Simulation summary

When LaPo (lanthanum polonide) (Fm-3m, #225) is calculated with r2SCAN, for the best-conducting or the mean polarisation (remark: above a zero of ε1 at 1.94 eV that is too damped to count), the energy of the first plasmon for the polarisation of highest conductivity or averaged over polarisations is 9.77 eV.
We ran HSE06 hybrid DFT on YAgO2 (I41/amd, #141) and found that its calculated Eg^dir is 3.17 eV.
When ZnBeS2 (I-42d, #122) is calculated with HSE06 hybrid DFT, the calculated Eg^dir is 4.15 eV.
When NaIO3 (R3c) is calculated with r2SCAN meta-GGA, the V/N is 16 A^3/atom. Experiment gives NaIO3 (Pna21) a volume of 14.94 Å³/atom (diffraction).
When Sr3SnI2 (C2/m, #12) (temperature: 900, bands: hse06) is calculated with Boltzmann transport with scattering in proportion to the density of states (r2SCAN's bands fitted to HSE06's, with spin-orbit coupling), the thermopower of the undoped material at 900 K with DOS-proportional scattering is -401 μV/K.
When CuBe2AlTe4 (I-4, #82) is calculated with r2SCAN meta-GGA, the V/N is 25 A^3/atom.
When the (3 2 1) facet of CsRbCd2MnTe4 (Ima2, #46) is calculated with r2SCAN+rVV10, the surface formation energy is 0.3 J/m^2.
When NaAlSi5 (Cmc21, #36) is calculated with r2SCAN+rVV10, the D_calc is 2.25 g/cc, the energy above the convex hull of competing phases is 60 meV/atom and the E_coh per atom is 4.14 eV per atom.
When LiTiO2 (Pmc21, #26) is calculated with r2SCAN meta-GGA, the D_calc is 3.97 g/cc, the energy above the convex hull of competing phases is 32 meV/atom, the E_coh per atom is 5.83 eV per atom and the electronic density of states at the Fermi level N(EF) is 0.09 per eV per atom. In experiments on LiTiO2 (Fm-3m), the density is 3.8 g/cm³ (powder, cubic, disordered Li and Ti).
We ran a fit to the RPA's screening (on r2SCAN's bands) on calcite-type AlBO3 (R-3c) and found that its inverse screening length μ is 1.55 Å⁻¹.
When Sn3TeS6 (C2, #5) is calculated with r2SCAN+rVV10 with the gap of HSE06, with independent particles, the imaginary refractive index k of the film at 193 nm is 2.14 and the 193 nm refractive index (RI) of the film is 2.66.
We ran r2SCAN+U on CuO (cupric oxide) (P-1, #2) and found that its max. atomic moment is 0.64 μB, its magnetisation μ0M is 0.00 T and its lowest energy among non-FM spin configurations, referenced to FM is -65.6 meV per magnetic atom. When CuO (C2/c) is measured, the ordered moment is 0.6 μB (for Cu, approximate).